1. rhombohedral Bi2Te3 (R-3m): r2SCAN+rVV10 bulk modulus 30 GPa; vs experiment: bulk modulus 37.4 GPa (at room temperature)
2. spinel MnFe2O4 (Fd-3m): B3LYP net magnetic moment 0.7 μB/atom; vs experiment: saturation moment per atom 0.643 μB (spinel, 0 K)
3. AgAuTe4 (P2/c): revPBE volume 31 Å³/atom; vs experiment: volume 27.76 Å³/atom (diffraction)
4. CaAl4O7 (C2/c): vdW-DF2 volume 13 Å³/atom; vs experiment: volume 12.32 Å³/atom (diffraction)
5. olivine-type Tm2ZnS4: DFT (PBEsol) lattice constant a 13.197 Å, lattice constant b 7.693 Å, lattice constant c 6.203 Å; vs experiment: a = 13.308, b = 7.769, c = 6.285 Å (diffraction, on the paper's own axes)
6. CsCl-type TmCd (Pm-3m): DFT (PBEsol) volume 24 Å³/atom; vs experiment: volume 24.21 Å³/atom (diffraction)
7. defect chalcopyrite CdGa2S4 (I-4): r2SCAN+D3 calculated least direct gap 2.81 eV; vs experiment: smallest direct gap 3.44 eV (optical absorption)
8. BaMgF4 (Cmc2_1): vdW-DF2 volume 15 Å³/atom; vs experiment: volume 14.53 Å³/atom (250 K, diffraction)
9. franklinite (ZnFe2O4), on the r2SCAN+U structure: G0W0@r2SCAN with spin-orbit coupling calculated band gap 2.4 eV; vs experiment: optical gap 1.92 eV
10. GdNi (Cmcm): vdW-DF2 (remark: in its own antiferromagnetic order) net magnetic moment 0.0 μB/atom; vs experiment: saturation moment per atom 3.7 μB (bulk magnetization)
11. Hf2Au (I4/mmm): revPBE formation energy -0.4 eV/atom
12. GdFeO3-type BaZrS3: rVV10 volume 25 Å³/atom
13. BaLa2In2S7 (Pbam): HSEsol volume 24 Å³/atom
14. YGG (Y3Ga5O12): hybrid DFT (HSE06) volume 12 Å³/atom; vs experiment: volume 11.55 Å³/atom (diffraction)
15. rock-salt AgBr (Fm-3m): DFT (PBE) volume 25 Å³/atom; vs experiment: volume 24.07 Å³/atom (diffraction)
16. Tl4Ta2S11 (P-1): RPBE (remark: it relaxed far from the starting structure) volume 35 Å³/atom; vs experiment: volume 25.74 Å³/atom (diffraction)